First-principles data

cubic mercury telluride (space group F-43m, No. 216), (110) biaxial strain, ε = +0.5% / r2SCAN meta-GGA (remark: doubtful) / orientation-averaged phonon thermal conductivity at 300 K 1.304 W/(m·K) / Tr(κ_L)/3 at 300 K with zero isotopic mass variance 1.306 W/(m·K) [lab value: HgTe (F-43m): thermal conductivity 2 W/(m K) (298 K, undoped)]
wurtzite aluminum antimonide, (0001) biaxial strain, ε = -0.75% / PET-MAD-S 1.6 (machine-learned potential) / orientation-averaged phonon thermal conductivity at 300 K 45.18 W/(m·K) / κ_ph(300 K) perpendicular to the c axis 44.35 W/(m·K) / lattice thermal conductivity κ_L along c at 300 K 46.83 W/(m·K) / Tr(κ_L)/3 at 300 K with zero isotopic mass variance 46.59 W/(m·K) [lab value: unstrained AlSb (F-43m): thermal conductivity 56 W/(m K) (300 K), thermal conductivity 57 W/(m K) (300 K, handbook value); unstrained AlSb (zincblende, F-43m): thermal conductivity 57 W/(m K) (298 K)]
half-Heusler TiCoAs, 16 GPa / PET-OMat-S+D3(BJ) (machine-learned potential) / orientation-averaged phonon thermal conductivity at 300 K 46.87 W/(m·K) / Tr(κ_L)/3 at 300 K with zero isotopic mass variance 47.92 W/(m·K)
CdHgZnSe3 (space group Cm, No. 8) / DFT (PBEsol) (remark: doubtful: differences from other cells or methods may come from unequal k-meshes, smearings or other settings) / orientation-averaged phonon thermal conductivity at 300 K 1.995 W/(m·K) / Tr(κ_L)/3 at 300 K with zero isotopic mass variance 2.006 W/(m·K)
NaTaO3 (space group R3c) / PET-OMat-S (machine-learned potential) / orientation-averaged phonon thermal conductivity at 300 K 3.453 W/(m·K) / κ_ph(300 K) perpendicular to the c axis 3.259 W/(m·K) / lattice thermal conductivity κ_L along c at 300 K 3.840 W/(m·K) / Tr(κ_L)/3 at 300 K with zero isotopic mass variance 3.455 W/(m·K)
SrS2 (strontium disulfide) (space group I4/mcm, No. 140), 4.5 GPa / PET-MAD-S 1.6 (machine-learned potential) / orientation-averaged phonon thermal conductivity at 300 K 7.999 W/(m·K) / κ_ph(300 K) perpendicular to the c axis 8.058 W/(m·K) / lattice thermal conductivity κ_L along c at 300 K 7.880 W/(m·K) / Tr(κ_L)/3 at 300 K with zero isotopic mass variance 8.057 W/(m·K)
ordered Mg0.5Zn0.5O (space group Pmmn, No. 59), (100) biaxial strain, ε = +3% / PET-MAD-S 1.6 (machine-learned potential) / orientation-averaged phonon thermal conductivity at 300 K 6.918 W/(m·K) / Tr(κ_L)/3 at 300 K with zero isotopic mass variance 6.989 W/(m·K)
ordered Mg0.5Zn0.5Se (space group P3m1, No. 156), 4.5 GPa / PET-MAD-S 1.6 (machine-learned potential) / orientation-averaged phonon thermal conductivity at 300 K 13.72 W/(m·K) / κ_ph(300 K) perpendicular to the c axis 14.27 W/(m·K) / lattice thermal conductivity κ_L along c at 300 K 12.62 W/(m·K) / Tr(κ_L)/3 at 300 K with zero isotopic mass variance 14.56 W/(m·K)
BaCu2O2 (space group I41/amd) / PET-OMAD-S (machine-learned potential) / orientation-averaged phonon thermal conductivity at 300 K 1.310 W/(m·K) / κ_ph(300 K) perpendicular to the c axis 1.427 W/(m·K) / lattice thermal conductivity κ_L along c at 300 K 1.077 W/(m·K) / Tr(κ_L)/3 at 300 K with zero isotopic mass variance 1.313 W/(m·K)
InGaAl2P4 (space group R3m) / PET-MAD-S 1.6 (machine-learned potential) / orientation-averaged phonon thermal conductivity at 300 K 29.18 W/(m·K) / κ_ph(300 K) perpendicular to the c axis 37.19 W/(m·K) / Tr(κ_L)/3 at 300 K with zero isotopic mass variance 29.49 W/(m·K)
wurtzite zinc telluride, -1.5% [11-20] uniaxial strain / PET-OMat-S (machine-learned potential) / orientation-averaged phonon thermal conductivity at 300 K 14.31 W/(m·K) / κ_ph(300 K) perpendicular to the c axis 14.26 W/(m·K) / lattice thermal conductivity κ_L along c at 300 K 14.42 W/(m·K) / Tr(κ_L)/3 at 300 K with zero isotopic mass variance 14.76 W/(m·K) [lab value: unstrained ZnTe (F-43m): thermal conductivity 0.18 W/(cm K) (300 K, lattice part), thermal conductivity 18 W/(m K) (300 K); unstrained ZnTe (cubic, F-43m): thermal conductivity 0.18 W/(cm K) (300 K)]
Li3P (lithium phosphide) (space group Pm-3n, No. 223) / PET-OMAD-S+D3(BJ) (machine-learned potential) / orientation-averaged phonon thermal conductivity at 300 K 22.70 W/(m·K) / Tr(κ_L)/3 at 300 K with zero isotopic mass variance 24.89 W/(m·K)
ordered Mg0.25Hg0.75S (space group P-4m2, No. 115) / DFT (PBEsol) (remark: doubtful: two programs disagree under PBEsol) / orientation-averaged phonon thermal conductivity at 300 K 1.453 W/(m·K) / κ_ph(300 K) perpendicular to the c axis 1.709 W/(m·K) / Tr(κ_L)/3 at 300 K with zero isotopic mass variance 1.465 W/(m·K)
MgBeSe2 (space group Pmc2_1, No. 26) / r2SCAN meta-GGA / orientation-averaged phonon thermal conductivity at 300 K 19.40 W/(m·K) / Tr(κ_L)/3 at 300 K with zero isotopic mass variance 21.13 W/(m·K)
Ga2Al2P3As (space group R3m) / PET-OMat-S (machine-learned potential) / orientation-averaged phonon thermal conductivity at 300 K 33.93 W/(m·K) / κ_ph(300 K) perpendicular to the c axis 38.52 W/(m·K) / lattice thermal conductivity κ_L along c at 300 K 24.75 W/(m·K) / Tr(κ_L)/3 at 300 K with zero isotopic mass variance 34.62 W/(m·K)
ordered ZnS0.5Se0.5 (space group R3m, No. 160) / r2SCAN meta-GGA / orientation-averaged phonon thermal conductivity at 300 K 16.45 W/(m·K) / κ_ph(300 K) perpendicular to the c axis 16.73 W/(m·K) / lattice thermal conductivity κ_L along c at 300 K 15.89 W/(m·K) / Tr(κ_L)/3 at 300 K with zero isotopic mass variance 17.30 W/(m·K)
Na6OTe2 (space group P-3m1, No. 164) / r2SCAN meta-GGA / orientation-averaged phonon thermal conductivity at 300 K 1.004 W/(m·K) / κ_ph(300 K) perpendicular to the c axis 0.921 W/(m·K) / lattice thermal conductivity κ_L along c at 300 K 1.171 W/(m·K) / Tr(κ_L)/3 at 300 K with zero isotopic mass variance 1.006 W/(m·K)
Zn3S2Se (space group Cmc2_1, No. 36) / PET-OMat-S+D3(BJ) (machine-learned potential) / orientation-averaged phonon thermal conductivity at 300 K 16.61 W/(m·K) / Tr(κ_L)/3 at 300 K with zero isotopic mass variance 17.69 W/(m·K)
ilmenite-type lithium metaarsenate (space group R-3, No. 148) / r2SCAN meta-GGA / orientation-averaged phonon thermal conductivity at 300 K 19.76 W/(m·K) / κ_ph(300 K) perpendicular to the c axis 26.15 W/(m·K) / lattice thermal conductivity κ_L along c at 300 K 6.978 W/(m·K) / Tr(κ_L)/3 at 300 K with zero isotopic mass variance 19.85 W/(m·K)
AsSeI (space group P3m1, No. 156) / rev-vdW-DF2 (remark: doubtful) / orientation-averaged phonon thermal conductivity at 300 K 2.755 W/(m·K) / lattice thermal conductivity κ_L along c at 300 K 0.947 W/(m·K) / Tr(κ_L)/3 at 300 K with zero isotopic mass variance 2.761 W/(m·K)
ordered Mg0.8Zn0.2O (space group I4/mmm, No. 139), 3 GPa / PET-OMat-S (machine-learned potential) / orientation-averaged phonon thermal conductivity at 300 K 17.65 W/(m·K) / κ_ph(300 K) perpendicular to the c axis 20.11 W/(m·K) / Tr(κ_L)/3 at 300 K with zero isotopic mass variance 18.38 W/(m·K)
Ca3BN3 (space group P4/mmm, No. 123) / PET-MAD-S 1.6 (machine-learned potential) / orientation-averaged phonon thermal conductivity at 300 K 10.39 W/(m·K) / κ_ph(300 K) perpendicular to the c axis 12.94 W/(m·K) / lattice thermal conductivity κ_L along c at 300 K 5.302 W/(m·K) / Tr(κ_L)/3 at 300 K with zero isotopic mass variance 10.68 W/(m·K)
ordered Mg0.6Zn0.4O (space group R-3m, No. 166), 4 GPa / PET-OMAD-S (machine-learned potential) / orientation-averaged phonon thermal conductivity at 300 K 10.48 W/(m·K) / κ_ph(300 K) perpendicular to the c axis 12.18 W/(m·K) / lattice thermal conductivity κ_L along c at 300 K 7.081 W/(m·K) / Tr(κ_L)/3 at 300 K with zero isotopic mass variance 10.79 W/(m·K)
LiZrIrPb (space group F-43m, No. 216) / r2SCAN meta-GGA / orientation-averaged phonon thermal conductivity at 300 K 6.546 W/(m·K) / Tr(κ_L)/3 at 300 K with zero isotopic mass variance 6.609 W/(m·K)